Simulation summary

crystal & space group & case & method & result & measured \\
\hline
Ag$_{2}$AlF$_{5}$ & #63 & - & r2SCAN shifted to the HSE06 gap & n(0) 1.56; electronic part of the relative permittivity (ε$_{el}$) 2.43; index of refraction at 589 nm 1.58; Δn (long-wavelength limit) 0.060; birefringence at 589 nm 0.071; Abbe no. 39 & - \\
Ca$_{2}$LaZn$_{2}$Si$_{2}$ & #166 & - & r2SCAN+rVV10 & ω$_{p}$ 2.47 eV; rms Fermi velocity ⟨v_F²⟩^(1/2) 3.40 ×10⁵ m/s; product of resistivity and mean free path 28.8 ×10⁻¹⁶ Ω m²; lowest free-carrier plasma energy 2.05 eV; largest principal value of ω$_{p}$ 2.65 eV; ρ$_{0λ}$ along the best axis 26.0 ×10⁻¹⁶ Ω m² & - \\
CeSnAsN & R-3m & - & r2SCAN+rVV10 shifted to the HSE06 gap & n$_{⊥c}$ (λ = 589 nm) 4.15; refractive index at 589 nm for light polarized along c 4.23 & - \\
InRh$_{3}$Te$_{5}$ & #10 & - & DFT (r2SCAN) & ω$_{p}$ 2.13 eV; rms Fermi velocity ⟨v_F²⟩^(1/2) 3.16 ×10⁵ m/s; product of resistivity and mean free path 37.1 ×10⁻¹⁶ Ω m²; lowest free-carrier plasma energy 1.26 eV; largest principal value of ω$_{p}$ 2.96 eV; ρ$_{0λ}$ along the best axis 21.3 ×10⁻¹⁶ Ω m² & - \\
CdInNpBr$_{6}$ & #163 & - & r2SCAN+U & average volume per atom 37 Å³ per atom & - \\
Sb$_{3}$As$_{2}$ & #166 & - & r2SCAN+rVV10 & formation enthalpy 0.1 eV/atom & - \\
Ag$_{2}$AuZn & #139 & - & DFT (r2SCAN) & average interband dielectric loss factor ε″ over the 800–2500 nm band 34 & - \\
BaAgO$_{2}$ & #123 & - & DFT (r2SCAN) & volume-normalized absorption cross section of a small nanosphere in water (400–700 nm) 25 μm²/μm³; volume-normalized absorption cross section of a small nanosphere in water (700–1350 nm) 16 μm²/μm³ & - \\
Sn$_{5}$AsSe$_{4}$ & #87 & 119Sn nuclear gamma resonance (NGR) spectrum & r2SCAN+rVV10 & mean isomer shift δ with respect to CaSnO$_{3}$ or SnO$_{2}$ 3.39 mm/s & - \\
In$_{12}$Bi$_{3}$Sb & #123 & - & r2SCAN+rVV10 & worst-axis ρ$_{0λ}$ 13.4 ×10⁻¹⁶ Ω m² & - \\
C$_{14}$H$_{10}$Ag$_{2}$N$_{2}$O$_{9}$ & #15 & - & hybrid DFT (HSE06) & calculated bandgap energy 3.3 eV & - \\
Sr3Zn3Al8 & Immm & - & DFT (r2SCAN) & ⟨V$_{Bader}$⟩(Sr) 18.8 Å^3; ⟨V$_{Bader}$⟩(Zn) 22.3 Å^3; ⟨V$_{Bader}$⟩(Al) 21.8 Å^3 & - \\
Ca$_{3}$SnBr$_{8}$ & #166 & - & r2SCAN+rVV10 & formation energy relative to the convex hull 14 meV per atom; cohesive energy (E$_{coh}$) 3.75 eV/atom; theoretical density 3.73 g/cm^3; formation energy per atom including spin-orbit coupling -1.912 eV/atom & - \\
PdGa$_{3}$ & #63 & - & DFT (r2SCAN) & NN Ga–Ga separation 2.51 Å; distance between the nearest palladium and gallium atoms 2.52 Å & - \\
ZrPtGa$_{5}$ & #123 & - & DFT (r2SCAN) & electric field gradient (EFG) V$_{zz}$ at zirconium nuclei -3.19 ×10²¹ V/m²; EFG asymmetry (Zr) 0.00; magnitude of e²qQ/h at the Zr site 13.6 MHz; highest zero-field quadrupole resonance frequency of the Zr nuclei 4.08 MHz & - \\
MgRu$_{2}$Sb$_{2}$ & #139 & - & DFT (r2SCAN) & N(E$_{F}$) including spin-orbit coupling 0.37 per eV per atom & - \\
Mg5ZnGa4 & P4/mmm & - & DFT (r2SCAN) & worst-axis ρ$_{0λ}$ 8.38 ×10⁻¹⁶ Ω m² & - \\
MgSe2O5 & Pbcn & - & DFT (r2SCAN) & electron effective mass m$_{n}$* (density of states) 1.4 m_0; N$_{c}$ at 300 K 4e+19 per cm³; spacing of the two lowest CBs 0.45 eV; valence-band hole effective mass 1.3 m_0; density-of-states mass m$_{d}$* for holes 1.8 m_0; valence band effective density of states N$_{v}$ at 300 K 5.9e+19 per cm³ & - \\
Cu$_{3}$RhF$_{9}$ & #9 & - & r2SCAN+U & electric field gradient (EFG) V$_{zz}$ at rhodium nuclei -8.14 ×10²¹ V/m²; EFG asymmetry (Rh) 0.66 & - \\
InAsS3 & Pnma & - & r2SCAN + spin-orbit coupling & spin-orbit-induced spin splitting in the valence band 0.00 meV; linear spin-splitting coefficient for holes 0.00 eV Å; conduction band spin-splitting energy 0.00 meV; k-linear conduction-band spin-splitting coefficient 0.00 eV Å & - \\
ZrSiO$_{4}$ & #141 & - & DFT (r2SCAN) & m* of holes parallel to the (001) plane 1.9 m_0; effective hole mass along the crystallographic c axis 6.0 m_0 & - \\
NiMnFeSe3 & P21/m & - & r2SCAN+rVV10 & average Bader charge of Ni 0.24 e; average Bader charge of Mn 1.03 e; average Bader charge of Fe 0.74 e; average Bader charge of Se -0.67 e & - \\
TeSe2 & R-3m & - & r2SCAN+rVV10 & electric field gradient (EFG) V$_{zz}$ at tellurium nuclei 3.21 ×10²¹ V/m²; EFG asymmetry (Te) 0.00; electric field gradient (EFG) V$_{zz}$ at selenium nuclei 2.33 ×10²¹ V/m²; EFG asymmetry (Se) 0.00 & - \\
ZrCo$_{6}$Ge$_{6}$ & #71 & - & DFT (r2SCAN) & average volume per atom 13 Å³ per atom & ZrCo6Ge6 (P6/mmm): volume 13.32 Å³/atom (diffraction) \\
NaTbS2 & R-3m & - & DFT (r2SCAN) & effective mass of conduction electrons within the a–b plane 0.49 m_0; electron effective mass along the c axis 0.71 m_0 & - \\
BaSn$_{2}$F$_{6}$ & #15 & - & DFT (r2SCAN) & bulk modulus 26 GPa & - \\
C$_{15}$H$_{14}$N$_{2}$O$_{4}$ & #15 & - & r2SCAN+rVV10 shifted to the HSE06 gap & n(0) 1.72; electronic part of the relative permittivity (ε$_{el}$) 2.95; index of refraction at 589 nm 1.75; Δn (long-wavelength limit) 0.155; birefringence at 589 nm 0.164; Abbe no. 29 & - \\
NiTa$_{2}$Te$_{2}$O$_{10}$ & #2 & - & r2SCAN+U & Ni spin moment magnitude (with SOC) 1.72 μB & - \\
Sc$_{3}$CuIn$_{3}$Si$_{2}$ & #189 & - & DFT (r2SCAN) & ⟨V$_{Bader}$⟩(Sc) 12.3 Å^3; ⟨V$_{Bader}$⟩(Cu) 16.9 Å^3; ⟨V$_{Bader}$⟩(In) 22.4 Å^3; ⟨V$_{Bader}$⟩(Si) 25.8 Å^3 & - \\
RbBaBiO$_{4}$ & #107 & - & DFT (r2SCAN) & calculated bandgap energy 1.5 eV & - \\
C$_{15}$H$_{6}$BrF$_{4}$N & #2 & - & hybrid DFT (HSE06) & calculated minimum direct energy gap 2.86 eV; calculated fundamental gap including spin–orbit effects 2.86 eV & - \\
C$_{20}$H$_{22}$N$_{2}$O$_{10}$S$_{2}$Zn & #12 & - & r2SCAN+rVV10 & electric field gradient (EFG) V$_{zz}$ at nitrogen nuclei -6.81 ×10²¹ V/m²; EFG asymmetry (N) 0.19; magnitude of e²qQ/h at the N site 3.37 MHz; highest zero-field quadrupole resonance frequency of the N nuclei 2.69 MHz; electric field gradient (EFG) V$_{zz}$ at zinc nuclei -5.77 ×10²¹ V/m²; EFG asymmetry (Zn) 0.13 & - \\